LAK run on Sc₄As₃Se (Cmmm, no. 65) (remark: doubtful: it includes the strain energy of another functional's geometry) finished: formation energy = -1.51 eV/atom
DFT (r2SCAN) run on NbCoGa₂ (P4/mmm, no. 123), uniaxial strain ∥ [100]: -2% finished: V/N = 13.9 A^3/atom
MACE-MPA-0 (machine-learned potential) run on CdAl₅ (P-1, no. 2) (remark: doubtful) finished: softest optical mode frequency at q = 0 (negative if unstable) = 55.63 1/cm
DFT (LDA) run on ScInS₂ (R3m, no. 160) finished: formation energy = -1.43 eV/atom
DFT (r2SCAN) run on KSe₈ (I-4m2, no. 119) (remark: doubtful: it relaxed to a cell whose proportions differ from the given one's by over 8%) finished: V/N = 35.4 A^3/atom
evGW0@r2SCAN run on ordered Ge₀.₅Si₀.₅O₂ (Cmmm, no. 65) finished: computed energy band gap = 6.35 eV
WC run on Sc₂InAl₃N₆ (P-3m1, no. 164) finished: electron effective mass = 0.46 m_0
DFT (PBEsol) run on Ta₄NiPd₅ (Cmmm, no. 65) finished: formation energy = -0.31 eV/atom
DFT (LDA) run on Zr2MoRh (Fm-3m) finished: DOS within ~0.2 eV of E_F = 0.730 states/eV per atom, mean carrier speed at the Fermi energy = 4.043 10⁵ m/s
DFT (LDA) run on Ba₃La (P-6m2, no. 187) finished: V/N = 45.7 A^3/atom
DFT (r2SCAN) run on ScZr₄Al (Cmmm, no. 65) finished: compression modulus = 87 GPa
DFT (r2SCAN) run on SnF₄ (I4₁md, no. 109) (remark: without LO-TO splitting) finished: top zone-centre optical mode = 655 1/cm
DFT (r2SCAN) run on CaFeOS (P21) finished: V/N = 17.5 A^3/atom; vs experiment: CaFeOS (P63mc): volume = 17.29 Å³/atom (293 K, diffraction)
r2SCAN+SOC run on CoCu2In2 (P3m1), at 16 GPa finished: computed energy band gap = 0.00 eV
hybrid DFT (HSE06) run on BaSrBiTaO₆ (Cm, no. 8) finished: computed E_g (direct) = 3.793 eV
DFT (r2SCAN) run on BaHOBr (P6₃mc, no. 186) finished: total (electronic + ionic) dielectric constant = 6.8
DFT (PBEsol) run on ordered Cd₀.₆Mg₀.₄Te (I-4m2, no. 119) finished: V/N = 33.9 A^3/atom
DFT (LDA) run on ordered In₀.₅Ga₀.₅As₀.₅P₀.₅ (P-4m2, no. 115), uniaxial strain ∥ [001]: -0.75% finished: computed E_g (direct) = 0.181 eV
DFT (r2SCAN) run on LuTaO₄ (Cmcm, no. 63), using the LuVO₄ cell parameters (remark: without LO-TO splitting) finished: top zone-centre optical mode = 925 1/cm
hybrid DFT (HSE06) run on ZrCoNiSi₂ (I-4m2, no. 119) finished: softest optical mode frequency at q = 0 (negative if unstable) = 166.9 1/cm
DFT (LDA) run on KBa₂InBr₆ (R3, no. 146) (remark: doubtful: it includes the strain energy of another functional's geometry) finished: formation energy = -1.98 eV/atom
HSE06+BSE run on SrZn2F6 (C2/m), -1.2% biaxial strain in the (001) plane finished: binding energy E_b of the lowest-energy direct exciton = 1.832 eV, first bright exciton energy E_X = 5.743 eV, refractive index at 589 nm including excitonic effects = 1.526
mBEEF run on Zr₂HfN (Immm, no. 71), using the Zr₂TiN cell parameters finished: DOS within ~0.2 eV of E_F = 0.652 states/eV per atom, mean carrier speed at the Fermi energy = 3.579 10⁵ m/s
DFT (r2SCAN) run on TaAlPt4 (F-43m) finished: softest optical mode frequency at q = 0 (negative if unstable) = -111.6 1/cm